First-principles data

titanium orthosilicate (TiSiO<sub>4</sub>) (F-43m, no. 216), pressure: 5 GPa / DFT-PBE / cell length a 7.842 Å / density ρ 1.928 g/cm³ / average nearest-neighbor distance ⟨d<sub>NN</sub>⟩ 1.640 Å / mean Ti-site bond distance (CN = 4) 1.784 Å
Co4GeP8 (I41/a) / DFT-PBE / cell length a 11.00 Å / c-axis length 6.266 Å
hafnium(IV) silicate (HfSiO<sub>4</sub>) (Cmmm, no. 65), +2.4% biaxial strain parallel to (001) / DFT-PBE / cell length a 6.530 Å / b-axis length 6.737 Å / c-axis length 2.939 Å / density ρ 6.951 g/cm³ / average nearest-neighbor distance ⟨d<sub>NN</sub>⟩ 1.887 Å / shortest Hf nearest-neighbour distance 2.055 Å [experiment: unstrained HfSiO4 (zircon type (hafnon), I41/amd): density 6.97 g/cm³ (synthetic)]
Al<sub>3</sub>B<sub>5</sub>N<sub>8</sub> (Imm2, no. 44) / PBE+D3(BJ) / cell length a 2.706 Å / b-axis length 26.86 Å / c-axis length 4.601 Å / density ρ 2.454 g/cm³ / average nearest-neighbor distance ⟨d<sub>NN</sub>⟩ 1.567 Å
Hf2ZrTaO8 (Amm2), -4.5% uniaxial strain along [010] / DFT-PBEsol / cell length a 3.659 Å / b-axis length 6.814 Å / c-axis length 10.30 Å / density ρ 9.792 g/cm³ / average nearest-neighbor distance ⟨d<sub>NN</sub>⟩ 2.043 Å / shortest Zr nearest-neighbour distance 2.056 Å
GeO<sub>8</sub>Si<sub>2</sub>Sn (Pm, no. 6), +2% biaxial strain parallel to (010) / DFT-PBE / cell length a 4.504 Å / b-axis length 2.860 Å / c-axis length 9.165 Å / density ρ 5.282 g/cm³ / average nearest-neighbor distance ⟨d<sub>NN</sub>⟩ 1.876 Å / shortest O nearest-neighbour distance 1.824 Å
ClFK<sub>2</sub>O<sub>4</sub>S<sub>2</sub> (Pm, no. 6), -1% uniaxial deformation along [100] / DFT-PBEsol / cell length a 4.906 Å / b-axis length 5.570 Å / c-axis length 7.698 Å / density ρ 2.152 g/cm³ / average nearest-neighbor distance ⟨d<sub>NN</sub>⟩ 1.893 Å / shortest Cl nearest-neighbour distance 2.552 Å
CaCu<sub>2</sub>Si<sub>2</sub> (I4/mmm, no. 139) / DFT (LDA) / cell length a 3.973 Å / c-axis length 9.716 Å / density ρ 4.835 g/cm³ / average nearest-neighbor distance ⟨d<sub>NN</sub>⟩ 2.488 Å / shortest Ca nearest-neighbour distance 3.045 Å / maximum distance from Ca to its first-shell neighbors 3.138 Å [experiment: a = 4.04, c = 10 Å]
ZrTiS3Se (P3m1) / r2SCAN+D3(BJ) / cell length a 3.581 Å / c-axis length 11.70 Å / density ρ 4.017 g/cm³ / average nearest-neighbor distance ⟨d<sub>NN</sub>⟩ 2.513 Å / shortest Zr nearest-neighbour distance 2.544 Å / maximum distance from Zr to its first-shell neighbors 2.544 Å
FeSi-type ruthenium monosilicide / DFT-PBE / cell length a 4.736 Å / density ρ 8.076 g/cm³ / average nearest-neighbor distance ⟨d<sub>NN</sub>⟩ 2.392 Å / shortest Ru nearest-neighbour distance 2.392 Å / maximum distance from Ru to its first-shell neighbors 2.901 Å [experiment: a = 4.703 Å (FeSi type), density 8.25 g/cm³ (FeSi type)]
hcp Ni (P63/mmc), -0.8% uniaxial strain along [1-100] / DFT-PBEsol / cell length a 2.434 Å / c-axis length 4.021 Å / density ρ 9.398 g/cm³ / average nearest-neighbor distance ⟨d<sub>NN</sub>⟩ 2.434 Å / shortest Ni nearest-neighbour distance 2.434 Å / maximum distance from Ni to its first-shell neighbors 2.457 Å [experiment: unstrained Ni (cubic, Fm-3m): density 8.9 g/cm³ (293 K); unstrained Ni (hcp, P63/mmc): a = 2.495, c = 4.048 Å (298 K)]
W2Sn2S5Te3 (P3m1) / r2SCAN+D3(BJ) / cell length a 3.372 Å / c-axis length 27.73 Å / density ρ 6.982 g/cm³ / average nearest-neighbor distance ⟨d<sub>NN</sub>⟩ 2.689 Å / shortest Te nearest-neighbour distance 2.712 Å / maximum distance from Te to its first-shell neighbors 3.841 Å
Co<sub>5</sub>NbTa<sub>2</sub>Ti<sub>2</sub> (P4/mmm, no. 123), +3% biaxial strain parallel to (110) / DFT-PBEsol / cell length a 2.800 Å / c-axis length 17.17 Å / density ρ 10.46 g/cm³ / average nearest-neighbor distance ⟨d<sub>NN</sub>⟩ 2.531 Å / shortest Co nearest-neighbour distance 2.451 Å / out-of-plane strain ε<sub>⊥</sub> for the (110) orientation -4.394 %
dysprosium orthoaluminate (DyAlO<sub>3</sub>) (R-3c, no. 167) / DFT-PBE / cell length a 5.313 Å / c-axis length 12.78 Å / density ρ 7.573 g/cm³ / average nearest-neighbor distance ⟨d<sub>NN</sub>⟩ 1.979 Å [experiment: DyAlO3 (perovskite, Pnma): density 7.702 g/cm³ (from unit-cell volume)]
MoIr (R-3m) / DFT-PBEsol / cell length a 2.732 Å / c-axis length 13.56 Å / density ρ 16.37 g/cm³ / average nearest-neighbor distance ⟨d<sub>NN</sub>⟩ 2.732 Å / shortest Ir nearest-neighbour distance 2.732 Å / maximum distance from Ir to its first-shell neighbors 2.756 Å
Ba2FeTl2O6 (I4/mmm) / PBE+U / cell length a 3.948 Å / c-axis length 23.57 Å
Ta2O5 (Cmmm), -1% biaxial strain in the (100) plane / DFT-PBEsol / cell length a 3.876 Å / b-axis length 12.88 Å / c-axis length 3.829 Å / density ρ 7.675 g/cm³ / average nearest-neighbor distance ⟨d<sub>NN</sub>⟩ 1.930 Å / shortest Ta nearest-neighbour distance 1.897 Å [experiment: unstrained Ta2O5 (rhombic): density 8.2 g/cm³]
Mo<sub>7</sub>Ti (P2/m, no. 10) / DFT-PBE / cell length a 2.750 Å / b-axis length 8.918 Å / c-axis length 5.231 Å / density ρ 9.458 g/cm³ / average nearest-neighbor distance ⟨d<sub>NN</sub>⟩ 2.723 Å / conventional unit cell angle β 100.0 deg
MnFeAs2O6 (Cm), -0.5% biaxial strain in the (001) plane / DFT-PBE / cell length a 5.824 Å / b-axis length 5.532 Å / c-axis length 8.323 Å / density ρ 4.438 g/cm³ / average nearest-neighbor distance ⟨d<sub>NN</sub>⟩ 1.860 Å / shortest As nearest-neighbour distance 1.843 Å
GaInN<sub>2</sub> (Cm, no. 8), -1.5% uniaxial deformation along [010] / DFT-PBEsol / cell length a 22.71 Å / b-axis length 3.299 Å / c-axis length 5.863 Å / density ρ 6.652 g/cm³ / average nearest-neighbor distance ⟨d<sub>NN</sub>⟩ 1.999 Å / shortest N nearest-neighbour distance 1.915 Å
TaIrSi2 (Pmn21), +3% biaxial strain in the (001) plane / DFT-PBE / cell length a 4.250 Å / b-axis length 5.770 Å / c-axis length 4.898 Å / density ρ 11.87 g/cm³ / average nearest-neighbor distance ⟨d<sub>NN</sub>⟩ 2.493 Å / shortest Si nearest-neighbour distance 2.439 Å
CoHf<sub>2</sub>Ni<sub>2</sub>Si<sub>4</sub> (Imm2, no. 44) / DFT-PBE / cell length a 3.866 Å / b-axis length 6.505 Å / c-axis length 11.15 Å / density ρ 7.648 g/cm³ / average nearest-neighbor distance ⟨d<sub>NN</sub>⟩ 2.404 Å / shortest Ni nearest-neighbour distance 2.347 Å
MgZn2O3 (P3m1) / DFT-PBEsol / cell length a 3.254 Å / c-axis length 15.52 Å / density ρ 4.737 g/cm³ / average nearest-neighbor distance ⟨d<sub>NN</sub>⟩ 1.973 Å
Ti4C3N (R-3m), -2.4% biaxial strain in the (0001) plane / DFT-PBEsol / cell length a 2.951 Å / c-axis length 29.96 Å / density ρ 5.325 g/cm³ / average nearest-neighbor distance ⟨d<sub>NN</sub>⟩ 2.099 Å / shortest N nearest-neighbour distance 2.120 Å / maximum distance from N to its first-shell neighbors 2.120 Å
Co<sub>7</sub>W (Pmm2, no. 25) / DFT-PBE / cell length a 2.581 Å / b-axis length 4.062 Å / c-axis length 8.707 Å / density ρ 10.85 g/cm³ / average nearest-neighbor distance ⟨d<sub>NN</sub>⟩ 2.473 Å / shortest Co nearest-neighbour distance 2.442 Å
CdPbSSe (R3m, no. 160), +1% biaxial strain parallel to (11-20) / DFT-PBEsol / cell length a 4.096 Å / c-axis length 20.12 Å / density ρ 7.412 g/cm³ / average nearest-neighbor distance ⟨d<sub>NN</sub>⟩ 2.811 Å / shortest Pb nearest-neighbour distance 2.967 Å / maximum distance from Pb to its first-shell neighbors 3.021 Å
chalcopyrite CuGaSe2 (I-42d) / DFT (LDA) / cell length a 5.524 Å / c-axis length 11.00 Å / density ρ 5.764 g/cm³ / average nearest-neighbor distance ⟨d<sub>NN</sub>⟩ 2.373 Å / shortest Se nearest-neighbour distance 2.357 Å / maximum distance from Se to its first-shell neighbors 2.420 Å [experiment: a = 5.604, c = 11.089 Å (chalcopyrite), density 5.56 g/cm³ (chalcopyrite)]
CoSc<sub>6</sub>Te<sub>2</sub> (P-62m, no. 189), -1% uniaxial deformation along [0001] / DFT-PBEsol / cell length a 7.672 Å / c-axis length 3.659 Å / density ρ 5.198 g/cm³ / average nearest-neighbor distance ⟨d<sub>NN</sub>⟩ 2.806 Å / shortest Co nearest-neighbour distance 2.573 Å / maximum distance from Co to its first-shell neighbors 2.573 Å [experiment: unstrained CoSc6Te2 (P-62m): a = 7.718 Å (polycrystal, 295 K, powder X-ray diffraction)]
beta-disodium disulfide, -1% uniaxial deformation along [0001] / DFT-PBE / cell length a 4.513 Å / c-axis length 10.18 Å / density ρ 2.038 g/cm³ / average nearest-neighbor distance ⟨d<sub>NN</sub>⟩ 2.536 Å / shortest S nearest-neighbour distance 2.168 Å / maximum distance from S to its first-shell neighbors 2.168 Å [experiment: unstrained NaS (β, Li2O2 type, P63/mmc): density 2.05 g/cm³; unstrained NaS (P63/mmc): a = 4.494, c = 10.228 Å (X-ray rotation and powder photographs)]
HfO<sub>8</sub>Ti<sub>2</sub>W (Pmm2, no. 25), +0.75% biaxial strain parallel to (001) / DFT-PBEsol / cell length a 3.990 Å / b-axis length 6.429 Å / c-axis length 8.116 Å / density ρ 4.675 g/cm³ / average nearest-neighbor distance ⟨d<sub>NN</sub>⟩ 1.883 Å / shortest Ti nearest-neighbour distance 1.786 Å
Mn<sub>2</sub>SeTe (Cm, no. 8), +1% biaxial strain parallel to (010) / DFT-PBEsol / cell length a 7.219 Å / b-axis length 4.177 Å / c-axis length 7.130 Å / density ρ 5.114 g/cm³ / average nearest-neighbor distance ⟨d<sub>NN</sub>⟩ 2.508 Å / shortest Te nearest-neighbour distance 2.646 Å
PtPdSi (Amm2), +1.6% biaxial strain in the (001) plane / DFT-PBEsol / cell length a 3.611 Å / b-axis length 11.24 Å / c-axis length 6.341 Å / density ρ 12.76 g/cm³ / average nearest-neighbor distance ⟨d<sub>NN</sub>⟩ 2.430 Å / shortest Pd nearest-neighbour distance 2.384 Å